Computed values

Cd2SnSe3S (Cm) / PBEsol / reciprocal of the direction-averaged inverse hole effective mass 0.308 m_0
SnHg4SeTe4 (Imm2) / r2SCAN+rVV10 / reciprocal of the direction-averaged inverse hole effective mass 1.444 m_0
Mg3Cd3S4Se2 (P3m1), +1.5% (0001) biaxial strain / PBEsol / reciprocal of the direction-averaged inverse hole effective mass 0.465 m_0 / elastic strain energy 2.760 meV per atom / average in-plane stress (σ_xx + σ_yy)/2 (tensile > 0) 1.266 GPa
CdZnTiSe4 (I-4) / r2SCAN / reciprocal of the direction-averaged inverse hole effective mass 1.032 m_0
LiCaH3 (Pm-3m) / PBEsol+D3(BJ) / reciprocal of the direction-averaged inverse hole effective mass 0.238 m_0 / G_H 64.47 GPa / Young's modulus E in the Hill approximation 139.5 GPa / C11 153.5 GPa / C12 6.63 GPa
YGaN2 (P-3m1) / TASK / reciprocal of the direction-averaged inverse hole effective mass 0.545 m_0 / median energy of optical excitations 6.538 eV
4H-gallium selenide, +1.5% shear, axes [1-100] and [11-20] / GAM / reciprocal of the direction-averaged inverse hole effective mass 0.279 m_0 [experiment: GaSe (P63mc): hole mass = 2.16 m_e (film, 1 layer, in the basal plane, room-temperature ARPES)]
BaLa2O4 (Cmcm) / vdW-DF2 / reciprocal of the direction-averaged inverse hole effective mass 1.848 m_0
CsRbPdC2 (P3m1) / r2SCAN+rVV10 (remark: doubtful) / reciprocal of the direction-averaged inverse hole effective mass 0.617 m_0
Pb5ZnSeTe5 (P3m1) / LAK / reciprocal of the direction-averaged inverse hole effective mass 0.672 m_0
C6H4N2O (P21/c) / r2SCAN+D4 (remark: doubtful) / reciprocal of the direction-averaged inverse hole effective mass 3.767 m_0
CaLaAuSSe2 (Cmcm), external pressure of 8 GPa / PBEsol / reciprocal of the direction-averaged inverse hole effective mass 0.480 m_0
CS14 (R-3m), -1.5% (0001) biaxial strain / r2SCAN+D3(BJ) / reciprocal of the direction-averaged inverse hole effective mass 2.818 m_0 / elastic strain energy 0.849 meV per atom / average in-plane stress (σ_xx + σ_yy)/2 (tensile > 0) -0.367 GPa
MgSnH6 (R-3) / TASK / reciprocal of the direction-averaged inverse hole effective mass 2.075 m_0
Ag3NbS2Se2 (Cmm2) / vdW-DF-C09 / reciprocal of the direction-averaged inverse hole effective mass 0.688 m_0
NaF5 (I41/amd) / optB88-vdW / reciprocal of the direction-averaged inverse hole effective mass 0.673 m_0
Zn6SSe2Te3 (Pm) / WC / reciprocal of the direction-averaged inverse hole effective mass 0.208 m_0
YGe3O6H3 (R3m) / mBJ / reciprocal of the direction-averaged inverse hole effective mass 3.114 m_0
SnGeSTe (Pm), uniaxial strain ∥ [010]: -3% / r2SCAN+rVV10 / reciprocal of the direction-averaged inverse hole effective mass 0.300 m_0 / elastic strain energy 4.405 meV per atom / axial stress under uniaxial loading (tensile positive) -1.746 GPa
CsAl5S8 (C2/m) / r2SCAN / reciprocal of the direction-averaged inverse hole effective mass 0.673 m_0
Ga3Se2S (P3m1), -0.75% (0001) biaxial strain / rev-vdW-DF2 / reciprocal of the direction-averaged inverse hole effective mass 0.270 m_0 / elastic strain energy 1.091 meV per atom / average in-plane stress (σ_xx + σ_yy)/2 (tensile > 0) -0.878 GPa
RuSb4 (C2221) / r2SCAN / reciprocal of the direction-averaged inverse hole effective mass 0.746 m_0
filled β-cristobalite-type CsTaN2 (Fd-3m) / r2SCAN (remark: doubtful) / reciprocal of the direction-averaged inverse hole effective mass 0.513 m_0
MgCu2SiSe4 (Pmn21), +4.5% (010) biaxial strain / r2SCAN / reciprocal of the direction-averaged inverse hole effective mass 0.769 m_0 / average in-plane stress (σ_xx + σ_yy)/2 (tensile > 0) 4.744 GPa